MACE-MPA-0 (machine-learned potential) run on layered Li2MnO3 (space group C2/m), -0.75% uniaxial strain along [100] (remark: not the ground state) finished: energy difference ΔE with respect to the unstrained lattice = 0.367 meV per atom, stress along the uniaxial loading direction (positive for tension) = -1.806 GPa
MACE-MPA-0 (machine-learned potential) run on chalcopyrite copper gallium selenide (space group I-42d), +0.5% uniaxial strain along [110] (remark: without LO-TO splitting) finished: highest phonon wavenumber at q = 0 (without LO–TO splitting) = 222 cm⁻¹; vs lab value: unstrained CuGaSe2 (chalcopyrite, I-42d): highest zone-centre phonon 273 cm⁻¹ (single crystal, E mode, Raman)
PBEsol run on BaCdSn₂ intermetallic (space group Amm2) finished: volume per atom = 33.1 Å³/atom
PBE run on Zn3SSe2 (space group I-4m2) finished: compression modulus = 61 GPa
PBE run on ordered CoGe₀.₂₅Si₀.₇₅ (space group R3) finished: heat of formation = -0.49 eV per atom
r²SCAN run on Ta₅NbC₆ (tantalum niobium carbide) (space group C2/m) finished: shortest C–neighbor distance in the first coordination shell = 2.216 angstrom, longest C–X distance (X = first-shell neighbor) = 2.256 angstrom
PBE run on AlSb (aluminum antimonide), +2.4% biaxial strain in the (111) plane finished: volume per atom = 31.2 Å³/atom; vs lab value: unstrained AlSb (F-43m): volume 28.86 Å³/atom (diffraction)
LDA run on AlF₃ (aluminum trifluoride) (space group Pm-3m), -3% biaxial strain in the (001) plane, other dimensions held finished: energy difference ΔE with respect to the unstrained lattice = 29.00 meV per atom, average of the two in-plane principal stresses (tension taken as positive) = -13.87 GPa
LDA run on La2O2S (space group P-3m1), on the lattice of Ho2O2S finished: calculated lowest direct bandgap = 3.151 eV
r²SCAN run on Nb₇Co₆ μ phase, +1.5% biaxial strain in the (0001) plane, other dimensions held finished: D(E) averaged from about 0.4 eV below to about 0.4 eV above E_F = 1.056 states/eV per atom
SevenNet-l3i5 (machine-learned potential) run on NbSF₂ (space group P4/mmm), -4.5% biaxial strain in the (001) plane finished: volume per atom = 18.6 Å³/atom
PBEsol run on TaOS (space group Pmn21), at 1.5 GPa finished: D(E) averaged from about 0.2 eV below to about 0.2 eV above E_F = 0.530 states/eV per atom
MACE-MPA-0 (machine-learned potential) run on ScGaAlN₃ (scandium gallium aluminum nitride) (space group I4mm), +1.5% uniaxial strain along [110] finished: energy difference ΔE with respect to the unstrained lattice = 1.380 meV per atom, stress along the uniaxial loading direction (positive for tension) = 2.905 GPa
PBEsol run on FeNi intermetallic (space group Pm-3m) finished: volume per atom = 11.1 Å³/atom; vs lab value: FeNi (P4/mmm): volume 11.49 Å³/atom (diffraction)
LDA run on ZnGeN₂ (zinc germanium nitride) (space group P3m1) finished: frequency of the lowest Γ-point optical mode (negative values denote imaginary frequencies) = 125.2 cm⁻¹
PET-MAD-S 1.6 (machine-learned potential) run on NbZr2O6 (space group Immm), -0.8% biaxial strain in the (001) plane finished: volume per atom = 10.6 Å³/atom